orthorhombic SrHfO<sub>3</sub> (space group Pnma), (001) facet, 8.6 Å thick layer by GGA-PBEsol -> calculated bandgap energy 3.61 eV; vs expt.: SrHfO3 (Pnma): band gap = 6.1 eV (film, spectroscopic ellipsometry)
orthorhombic Ga<sub>3</sub>PAs<sub>2</sub> (space group Imm2) by GLLB-SC -> calculated bandgap energy 1.62 eV
tetragonal ordered SrZr<sub>0.5</sub>Ti<sub>0.5</sub>O<sub>3</sub> (space group I4/m), (100) facet, 11.2 Å thick layer by r2SCAN+D3(BJ) -> calculated bandgap energy 3.46 eV
xenotime-type ScAsO<sub>4</sub> by HSEsol -> calculated bandgap energy 5.52 eV
monoclinic ordered AlSb<sub>0.2</sub>P<sub>0.2</sub>As<sub>0.6</sub> (space group Cm) by PBE0@PBE -> calculated bandgap energy 2.22 eV
SnSTe (space group P3m1), sheet, 3 layers by WC -> calculated bandgap energy 0.00 eV
orthorhombic Ta<sub>3</sub>CN<sub>2</sub> (space group Imm2) by GGA-PBEsol -> calculated bandgap energy 0.00 eV
tetragonal Mg<sub>2</sub>HfSiAs<sub>4</sub> (space group I-4) by HSE06@PBE -> calculated bandgap energy 1.72 eV
orthorhombic ordered Rb<sub>0.5</sub>Na<sub>0.5</sub>LiO (space group Pmn2<sub>1</sub>) by GGA-PBEsol -> calculated bandgap energy 1.64 eV
rhombohedral ordered MgSn<sub>0.5</sub>Si<sub>0.5</sub>O<sub>3</sub> (space group R3) by HSE -> calculated bandgap energy 5.34 eV
B4 MgO, (11-20) facet, 6.6 Å thick layer by HSE06@PBE -> calculated bandgap energy 4.67 eV; vs expt.: bulk MgO (Fm-3m): band gap = 7.7 eV (approximate)
CsI, (110) film, about 10 Å thick by HSE -> calculated bandgap energy 4.11 eV
SbAs, thin film exposing the (11-20) face, t ≈ 10 Å, outermost Sb atoms replaced with Bi by HSE -> calculated bandgap energy 0.00 eV
scheelite-type BaWO<sub>4</sub>, (001) facet, 9.7 Å thick layer by optB88-vdW -> calculated bandgap energy 4.43 eV
trigonal ordered W<sub>0.5</sub>Mo<sub>0.5</sub>N (space group P3m1), (11-20) facet, 5.8 Å thick layer by GGA-PBEsol (remark: doubtful: the gap is so narrow that the bands may be crossed or inverted) -> calculated bandgap energy 0.02 eV
trigonal In<sub>2</sub>AlSb<sub>2</sub>As (space group P3m1), (11-20) facet, 8.9 Å thick layer by GGA-PBEsol -> calculated bandgap energy 0.80 eV
orthorhombic ordered W<sub>0.5</sub>Mo<sub>0.5</sub>Te<sub>2</sub> (space group Pmma), two-dimensional structure, 2L by DFT-LDA -> calculated bandgap energy 0.94 eV
M-type LuTaO4 (space group C2/c), (010) surface, 10.9 Å film by GGA-PBE -> calculated bandgap energy 3.77 eV
tetragonal ordered Hf<sub>0.5</sub>Ti<sub>0.5</sub>O<sub>2</sub> (space group I-4m2) by HSE -> calculated bandgap energy 3.72 eV; vs expt.: Hf0.5Ti0.5O2 (orthorhombic, Pbcn): optical gap = 3.42 eV (film, annealed, indirect allowed transition, XPS Hf:Ti 0.38:0.62, optical absorption)
orthorhombic Sb<sub>2</sub>Se<sub>3</sub> (space group Pnma) by HSE06+D3(BJ) -> calculated bandgap energy 1.23 eV; vs expt.: band gap = 1.18 eV (298 K)
trigonal ordered Cd<sub>0.5</sub>Mg<sub>0.5</sub>Te (space group P3m1), (11-20) facet, 7.0 Å thick layer by HSE06@PBE -> calculated bandgap energy 2.79 eV
orthorhombic CoTe<sub>2</sub>, (010) facet, 15.7 Å thick layer by GGA-PBEsol -> calculated bandgap energy 0.00 eV; vs expt.: bulk CoTe2 (Pnnm): band gap = 0 eV (a metal, no gap)
AlAs, thin film exposing the (110) face, thickness: approx. 10 Å by HSE06+D3(BJ) -> calculated bandgap energy 1.44 eV
monoclinic Ge<sub>2</sub>Sb<sub>2</sub>Te<sub>5</sub> (space group Cm), (010) facet, 6.1 Å thick layer by HSE -> calculated bandgap energy 0.98 eV; vs expt.: Ge2Sb2Te5 (hexagonal): optical gap = 0.5 eV (degenerate p-type, Burstein-Moss shifted)
orthorhombic CrGaS<sub>2</sub>Br<sub>2</sub> (space group Pmm2), two-dimensional structure, 1-layer-thick film by HSE -> calculated bandgap energy 1.63 eV
AlIn2GaTe4 (space group I222) by GGA-PBEsol -> calculated bandgap energy 0.00 eV
monoclinic Sr<sub>2</sub>PbBaHF<sub>7</sub> (space group Pm) by HSE03 -> calculated bandgap energy 4.84 eV
WZ InP, (10-10) facet, 3.6 Å thick layer by HSE06@PBE -> calculated bandgap energy 2.42 eV; vs expt.: InP (P63mc): band gap = 1.42 eV (nanostructure, 300 K, photoluminescence)
GaAlN2 (space group P3m1) by HSE06@PBE -> calculated bandgap energy 3.99 eV
ZnSiO3 (space group C2/m), (100) surface, 11.8 Å film by GGA-PBE -> calculated bandgap energy 1.33 eV
monoclinic BeHgZnTe<sub>3</sub> (space group Cm), (010) facet, 6.4 Å thick layer by GGA-PBEsol -> calculated bandgap energy 1.48 eV
ilmenite-type MgGeO<sub>3</sub> by PBE0 -> calculated bandgap energy 6.57 eV; vs expt.: MgGeO3 (Pbca): optical gap = 5.68 eV (polycrystal, 295 K, diffuse reflectance)